Calculated properties

We ran r2SCAN on Mg2Sb3AsO12 in Cmm2 and found that its bulk modulus is 192 GPa. When ZnS in P63mc (-0.8% biaxial strain in the (0001) plane) is calculated with PBEsol, the strain normal to the (0001) plane is 0.529 %. We ran PBE+U on Co6InO8 in I4/mmm and found that its largest spin moment on one atom is 2.620 μB. When CoNi2Cu2 in R3m is calculated with EAM (force field), the volume is 11.3 Å³/atom. When TiRuCoNi in F-43m is calculated with PBEsol, the density of states within about 0.2 eV of the Fermi level is 0.845 states/eV per atom, the mean Fermi velocity is 1.561 10⁵ m/s, the spin polarisation near the Fermi level is -65.47 % and the largest spin moment on one atom is 1.851 μB. When rhombohedral Zn3InAlO6 in R3m (+2% biaxial (0001) strain at constant perpendicular cell length) is calculated with r2SCAN, the computed smallest direct gap is 1.648 eV. We ran rigid-ion Morse (force field) on tetragonal Ba2TiSnO6 in P4/mmm ((100) biaxial strain, ε = +2%) and found that its energy relative to the unstrained cell is 10.52 meV/atom and its mean in-plane stress, positive in tension is 6.084 GPa. When wurtzite aluminum phosphide in P6_3mc is calculated with LDA, the elastic constant C33 is 177.8 GPa and the elastic constant C44 is 36.72 GPa. We ran PBE+U on tetragonal Ca2FeO3F in P4/nmm and found that its magnetic moment is 0.00 μB/atom. We ran r2SCAN on Heusler MnNi2Sn and found that its volume is 13.6 Å³/atom. Measurements on MnNi2Sn (Fm-3m) find a volume of 13.85 Å³/atom (diffraction). We ran MACE-MPA-0 (machine-learned potential) on hexagonal RuBNP in P-6m2 (remark: doubtful: it includes the strain energy of another functional's geometry) and found that its formation energy is 0.24 eV/atom. When open-framework silicon (Si24) is calculated with PBE, the lattice constant a is 3.852 Å, the lattice constant b is 10.75 Å, the lattice constant c is 12.74 Å, the density is 2.122 g/cm³, the mean distance to the nearest neighbour is 2.353 Å and the shortest distance from Si to its first shell of neighbours is 2.348 Å. As measured, Si (Cmcm) has a = 3.815, b = 10.684, c = 12.628 Å (single crystal, 100 K, single-crystal X-ray diffraction, on the paper's own axes) and a density of 2.163 g/cm³ (Si24). When rhombohedral Al2SeS in R3m ((0001) biaxial strain, ε = +2.4%) is calculated with r²SCAN+rVV10, the computed smallest direct gap is 2.330 eV. We ran RPBE on Mn2BiCl in P-6m2 and found that its magnetic moment is 0.00 μB/atom. We ran PET-OMat-S (machine-learned potential) on trigonal Au4Ag5Sn3 in P3m1 ((0001) biaxial strain, ε = -1.2%) and found that its volume is 19.6 Å³/atom. We ran PBEsol on hexagonal FeBC in P6_3mc ((11-20) biaxial strain, ε = +1%) and found that its density of states within about 0.2 eV of the Fermi level is 0.391 states/eV per atom, its spin polarisation near the Fermi level is -26.18 % and its largest spin moment on one atom is 2.476 μB. When O3-lithium cobalt oxide (uniaxial strain ∥ [0001]: +4.5%, transverse dimensions constant) is calculated with PBEsol, the energy relative to the unstrained cell is 9.839 meV/atom and the uniaxial stress, positive in tension is 9.258 GPa. When hexagonal InTe (indium monotelluride) in P6_3/mmc (+0.8% uniaxial deformation along [11-20]) is calculated with HSE06@PBE, the computed band gap is 0.66 eV. Experiment gives InTe (P63/mmc) a band gap of 2.1 eV (film, 1 layer, scanning tunnelling spectroscopy). When orthorhombic Mg2Zn3O5 in Imm2 (+1% biaxial (001) strain at constant perpendicular cell length) is calculated with MACE-MPA-0 (machine-learned potential), the energy relative to the unstrained cell is 1.982 meV/atom and the mean in-plane stress, positive in tension is 2.509 GPa. We ran r2SCAN on tetragonal VW2GeSi5 in I4mm and found that its density of states within about 0.2 eV of the Fermi level is 0.251 states/eV per atom. We ran r2SCAN on orthorhombic HgInNiO4 in Imma and found that its largest spin moment on one atom is 1.040 μB. We ran LDA+SOC on fluorite-type tin dioxide (remark: doubtful: the gap is so narrow that the bands may be crossed or inverted) and found that its computed smallest direct gap is 1.405 eV. As measured, SnO2 (P42/mnm) has a band gap of 3.6 eV (n-type). We ran r2SCAN on Ru3NiRh2Al6 in Cmmm and found that its volume is 13.0 Å³/atom. When zircon-type scandium phosphate in I4_1/amd ((001) biaxial strain, ε = -0.5%) is calculated with PBEsol, the strain normal to the (001) plane is 0.307 %. We ran SevenNet-0 (machine-learned potential) on RbZn2BO3Br2 in R32 and found that its formation energy is -1.82 eV/atom. When Pb2Bi2Te5 in Cm is calculated with AM05 (remark: doubtful: it includes the strain energy of another functional's geometry), the formation energy is -0.23 eV/atom. Experiment gives Pb2Bi2Te5 (P-3m1) a formation enthalpy of -225 kJ/mol. We ran PET-MAD-S 1.6 (machine-learned potential) on tetragonal CsKAgInCl6 in I-4m2 and found that its volume is 28.5 Å³/atom. We ran PBEsol on Mn2IrCoGe2 in P-6m2 (-1% biaxial strain in the (0001) plane) and found that its lattice constant a is 4.107 Å, its lattice constant c is 5.203 Å, its density is 11.06 g/cm³, its mean distance to the nearest neighbour is 2.411 Å, its shortest distance from Mn to its first shell of neighbours is 2.490 Å and its longest distance from Mn to its first shell of neighbours is 2.732 Å. We ran PBE on hexagonal iron selenide in P6_3/mmc (remark: doubtful) and found that its resistivity times mean free path, ρλ (in the basal plane) is 11.59 10⁻¹⁶ Ω m². When rutile GeO2 in P42/mnm (at 3 GPa) is calculated with PBEsol, the static dielectric constant is 13.4. Experimentally, GeO2 (P42/mnm) at ambient pressure has a static permittivity of 14.5 (single crystal, in the basal plane, infrared reflectance). We ran LAK on orthorhombic HfGeS4 in Cmmm (under an applied pressure of 1 GPa) and found that its density of states within about 0.2 eV of the Fermi level is 0.095 states/eV per atom. We ran PET-MAD-S 1.6 (machine-learned potential) on CuPt-ordered In2AsSb in R3m (strained +1.2% in shear between [1-100] and [11-20]) and found that its energy relative to the unstrained cell is 0.230 meV/atom and its shear stress is 0.236 GPa.